Formula & Space group & System & experiment & Functional & Remark & Result \\
\hline
SrZn$_{2}$O$_{3}$ & Cmmm & - & - & DFT (PBEsol) & - & lowest ω$_{opt}$(Γ) (< 0 if imaginary) -118.0 cm⁻¹ \\
zinc-blende BeTe & - & - & - & PET-MAD-S 1.6 (machine-learned potential) & - & average volume per atom 23 Å^3/atom \\
KH & Pm$\bar{3}$m & in the unit cell of RbH & - & DFT (PBEsol) & - & calculated direct band gap 3.396 eV \\
ordered Hf$_{0.5}$Zr$_{0.5}$Ge & P4/mmm & - & - & DFT (LDA) & - & ΔH$_{f}$ -0.8 eV per atom \\
InAl3Sb2P2 & P3m1 & - & - & DFT (PBEsol) & - & ΔH$_{f}$ -0.2 eV per atom \\
In4AlAs4Sb & R3m & +2.25% shear strain between [1-100] and [11-20] & - & DFT (PBEsol) & without LO-TO splitting & highest optical phonon frequency at Γ 348 cm⁻¹ \\
MgPd2Zn & P4/mmm & - & - & DFT (PBEsol) & - & density of states within about 0.2 eV of the Fermi energy 0.234 states/eV per atom; average band velocity magnitude at E$_{F}$ 10.14 10⁵ m/s; G$_{Hill}$ 48.96 GPa; Hill Young's modulus E$_{H}$ 130.4 GPa; elastic modulus C$_{11}$ 196.4 GPa; elastic modulus C$_{12}$ 79.34 GPa \\
PbSiCSn & R3m & - & - & DFT (r2SCAN) & - & lowest ω$_{opt}$(Γ) (< 0 if imaginary) 20.40 cm⁻¹ \\
TaNbCu3Al3 & P4mm & biaxial ε_∥ = -3%, (001) plane & - & hybrid DFT (HSE06) & without LO-TO splitting & highest optical phonon frequency at Γ 388 cm⁻¹ \\
CdAlPS & R3m & - & - & MACE-MPA-0+D3(BJ) (machine-learned potential) & - & lowest ω$_{opt}$(Γ) (< 0 if imaginary) 69.93 cm⁻¹ \\
Gd3GaO6 & Cm & - & - & SevenNet-0 (machine-learned potential) & - & compression modulus 64 GPa \\
CsCdP & P6$_{3}$/mmc & - & - & PET-OMat-S (machine-learned potential) & - & compression modulus 25 GPa \\
Si & Ia$\bar{3}$ & ε_[001] = +3%, uniaxial & unstrained Si (Ia-3): volume 18.26 Å³/atom (diffraction) & r²SCANh & - & average volume per atom 19 Å^3/atom \\
Cu3TaS2Te2 & Cmm2 & -3% uniaxial strain along [010] & - & hybrid DFT (HSE06) & - & calculated E$_{gap}$ 2.0 eV \\
PdAu$_{2}$InSb$_{2}$ & P$\bar{4}$m2 & - & - & hybrid DFT (HSE06) & - & density of states within about 0.2 eV of the Fermi energy 0.368 states/eV per atom \\
NaLiZrSe3 & C2/m & - & - & LAK & doubtful: it includes the strain energy of another functional's geometry & ΔH$_{f}$ -1.5 eV per atom \\